## Hf3S4Se2, 2D sheet, uniaxial ΔL/L0 = +1% along the in-plane direction orthogonal to a shortest lattice vector
PBE0@PBE results
calculated smallest direct gap: 2.694 eV

## calcium fluoride CaF2 in Fm-3m, #225, +2% equibiaxial strain in (001), other strain components zero
GGA-PBEsol results
calculated smallest direct gap: 7.134 eV
experiment: unstrained CaF2 (Fm-3m): smallest direct gap = 12.1 eV (far-UV reflectance)

## ordered In0.5Ga0.5S0.375Se0.625 in P3m1, #156
HSE06@PBE results
calculated smallest direct gap: 1.234 eV

## strontium niobium indium oxide Sr2NbInO6 in Fm-3m, #225
GGA-PBE results
calculated smallest direct gap: 3.670 eV

## ordered W0.5Mo0.5Se0.5Te1.5 in P3m1, #156, +0.5% equibiaxial strain in (0001)
HSE06@PBE results
remark: doubtful: the step to a band edge, which was taken from another method's bands, may not hold here
calculated smallest direct gap: 1.224 eV

## LuHf2TaO8 in I-4
HSE06@PBE results
calculated smallest direct gap: 5.982 eV

## scandium nitride ScN in P63/mmc, #194, -0.75% equibiaxial strain in (0001)
PBE0 results
calculated smallest direct gap: 2.929 eV
experiment: unstrained ScN (rock-salt, Fm-3m): smallest direct gap = 2.1 eV

## ordered In0.5Ga0.5S in P63mc, #186
PBE+D3(BJ) results
calculated smallest direct gap: 0.988 eV

## Ge2HfTiO6 in P4/mmm
PBEsol+U results
calculated smallest direct gap: 1.612 eV

## In3GaSe4 in P3m1, +2% uniaxial strain along [11-20], other dimensions held
DFT-LDA results
remark: doubtful: the gap is so narrow that the bands may be crossed or inverted
calculated smallest direct gap: 0.063 eV

## Sn2SrCaTi4O12 in I4/mmm
PBE0 results
calculated smallest direct gap: 3.212 eV

## rutile TiO2 in P42/mnm, +1.5% uniaxial strain along [110]
GGA-PBEsol results
calculated smallest direct gap: 1.847 eV
experiment: unstrained TiO2 (rutile, P42/mnm): smallest direct gap = 3.2 eV

## TaNb2SbO10 in P4mm
GGA-PBE results
calculated smallest direct gap: 1.024 eV

## ordered InGa0.5Al0.5O3 in Cm, #8
GGA-PBE results
calculated smallest direct gap: 1.608 eV

## SiSe2 in P3121, #152
GGA-PBEsol results
calculated smallest direct gap: 1.583 eV

## strontium calcium zirconium oxide Sr2CaZr3O9 in P4/mmm, #123, at 4.5 GPa
r²SCAN results
calculated smallest direct gap: 4.226 eV

## tantalum oxide Ta2O5 in Cmmm, #65
HSE03 results
calculated smallest direct gap: 3.905 eV
experiment: Ta2O5 (Amm2): band gap = 4.0 eV (powder, diffuse reflectance)

## yttrium aluminum nitride YAlN2 in P4/mmm, #123
GW (G₀W₀@PBE) results
calculated smallest direct gap: 1.196 eV

## LiCd5O3F5 in R3m, #160
HSE06@PBE results
calculated smallest direct gap: 2.299 eV

## tetragonal NaNbO3 in P4/mbm, #127
GGA-PBEsol results
calculated smallest direct gap: 1.972 eV
experiment: NaNbO3 (Pbcm): smallest direct gap = 4.45 eV (295 K, spectroscopic ellipsometry)

## In2GaAlAs4 in Pmm2
HSE results
calculated smallest direct gap: 0.834 eV

## ferroelectric orthorhombic HfO2, +1.6% equibiaxial strain in (010)
WC results
calculated smallest direct gap: 4.413 eV
experiment: unstrained HfO2 (phase not stated): smallest direct gap = 5.9 eV

## lead hafnium oxide Pb2HfO4 in I4/mmm, #139, at 4 GPa
GLLB-SC results
calculated smallest direct gap: 3.702 eV

## 3R-MoS2, -1.5% equibiaxial strain in (0001)
DFT-LDA results
calculated smallest direct gap: 1.966 eV